With DFT-r2SCAN, we obtain for MgS [P63mc] (remark: without LO-TO splitting) a highest zone-center phonon frequency of 404 cm⁻¹. Experiment gives MgS (Fm-3m) a highest zone-centre phonon of 240 cm⁻¹ (infrared spectroscopy). With DFT-r2SCAN, we obtain for GeSi5N8 [Pm] (-1% biaxial strain in the (001) plane) a lattice constant a of 7.586 Å, a lattice constant b of 2.905 Å, a lattice constant c of 7.707 Å, a density of 3.648 g/cm³, a mean distance to the nearest neighbour of 1.731 Å and a shortest distance from N to its first shell of neighbours of 1.711 Å. Calculations on SiGe [R-3m] with GFN1-xTB (tight binding) yield a lowest optical phonon at the zone centre (negative if imaginary) of 64.67 cm⁻¹. Calculations on IrWO$_4$ [Cmmm, #65] with DFT-PBE yield a density of states within about 0.2 eV of the Fermi level of 0.261 states/eV per atom. With DFT-PBEsol, we obtain for NiCoRu [Cm, #8] a computed band gap of 0.0 eV. Calculations on A15 SnV$_3$ with DFT-PBEsol yield a density of states within about 0.2 eV of the Fermi level of 1.478 states/eV per atom. Calculations on iridium(IV) oxide [P4$_2$/mnm, #136] with PET-OMat-S (machine-learned potential) yield a volume of 11 Å³ per atom. In experiments on it, the volume is 10.68 Å³/atom (diffraction). Calculations on Ti$_7$Hf$_2$ [Amm2, #38] with SCAN yield a computed band gap of 0.0 eV. Calculations on TeSe$_3$ [P4/mmm, #123] with DFT-PBEsol (remark: without LO-TO splitting) yield a highest zone-center phonon frequency of 167 cm⁻¹. With DFT-PBEsol, we obtain for CdMgTe$_2$ [P3m1, #156] (at p = 8 GPa) a hole mass (harmonic mean over directions) of 0.328 m_e. With MACE-MPA-0 (machine-learned potential), we obtain for TaGaCaSrO$_6$ [I$\bar{4}$, #82] (+3.6% equibiaxial strain in (001)) a volume of 13 Å³ per atom. Calculations on ZnMg$_3$O$_4$ [Pmm2, #25] (ε$_{biax}$ = +1.5% in the (010) plane, all other strains zero) with rigid-ion Morse (force field) yield an energy relative to the unstrained cell of 4.825 meV/atom and a mean in-plane stress, positive in tension of 4.407 GPa. With DFT-PBEsol, we obtain for NaLiMo2O4 [C2/m] (+0.8% biaxial strain in the (100) plane) a volume of 10 Å³ per atom. Calculations on AlZr$_6$Sb [C2/m, #12] (-1% equibiaxial strain in (001)) with SevenNet-l3i5 (machine-learned potential) yield a volume of 22 Å³ per atom. With DFT-PBEsol, we obtain for PtCoNi6 [R-3m] a density of states within about 0.2 eV of the Fermi level of 1.584 states/eV per atom, a spin polarisation near the Fermi level of -62.18 % and a largest spin moment on one atom of 1.937 μB. With SevenNet-0 (machine-learned potential), we obtain for Ba2SrTi3O9 [Amm2] (remark: without LO-TO splitting) a highest zone-center phonon frequency of 761 cm⁻¹. Calculations on ordered In$_{0.6}$Ga$_{0.2}$Al$_{0.2}$Sb [Cm] with LAK yield a computed band gap of 0.4 eV. With DFT-r2SCAN, we obtain for SbVS4 [P-6m2] (remark: doubtful: it includes the strain energy of another functional's geometry) a formation energy of -0.4 eV per atom. Calculations on Ti$_2$LaLiO$_6$ [I$\bar{4}$2m, #121] with MACE-MPA-0 (machine-learned potential) yield a volume of 12 Å³ per atom. Calculations on DyBi2O4Cl [P4/mmm] with rSCAN yield a computed band gap of 0.5 eV. With DFT-r2SCAN, we obtain for a 2D slab of Sb$_2$SeTe$_2$ (uniaxial strain of -0.75% parallel to the shortest primitive vector) a mean distance to the nearest neighbour of 2.950 Å, a height between the outermost atoms of 7.265 Å, a shortest distance from Sb to its first shell of neighbours of 2.813 Å, a longest distance from Sb to its first shell of neighbours of 3.168 Å and a transverse strain in the plane of 0.225 %. With DFT (LDA), we obtain for a 2D slab of germanium(II) selenide a computed smallest direct gap of 0.863 eV. Calculations on SrCa3Zn2N4 [Amm2] (-0.75% biaxial strain in the (001) plane) with DFT-PBEsol yield an energy relative to the unstrained cell of 1.043 meV/atom and a mean in-plane stress, positive in tension of -1.263 GPa. Calculations on AlZnScC$_2$ [P$\bar{4}$m2, #115] (at p = 8 GPa) with GLLB-SC yield a computed smallest direct gap of 1.649 eV. Calculations on Bi8Se3S [P3m1] with DFT (LDA) (remark: doubtful: it includes the strain energy of another functional's geometry) yield a formation energy of -0.2 eV per atom. With PBE+D3(BJ), we obtain for Bi2Te3-type indium sesquitelluride (lattice fixed to that of Sb$_2$Te$_3$) a density of states within about 0.2 eV of the Fermi level of 0.326 states/eV per atom. Calculations on 1T-chromium diselenide (-1.5% equibiaxial strain in (0001)) with DFT (LDA) yield a volume of 18 Å³ per atom. Calculations on TaNb3C4 [Pm-3m] with SevenNet-0 (machine-learned potential) yield a lowest optical phonon at the zone centre (negative if imaginary) of 77.31 cm⁻¹. Calculations on Li2ZrTeO6 [R3] (-1.6% biaxial strain in the (0001) plane) with DFT-PBE yield an energy relative to the unstrained cell of 4.265 meV/atom and a mean in-plane stress, positive in tension of -3.643 GPa. Calculations on cubic perovskite CsCdF3 [Pm-3m] with HSE06@PBE yield a computed band gap of 5.2 eV. Calculations on Ga$_3$AlSc$_2$N$_6$ [P2/m, #10] with DFT-r2SCAN yield a mean distance from the Ga site to its 6 nearest neighbours of 2.150 Å. With SCAN, we obtain for NbRuCa$_2$O$_6$ [I4/m, #87] a net magnetic moment of 0.1 μB per atom.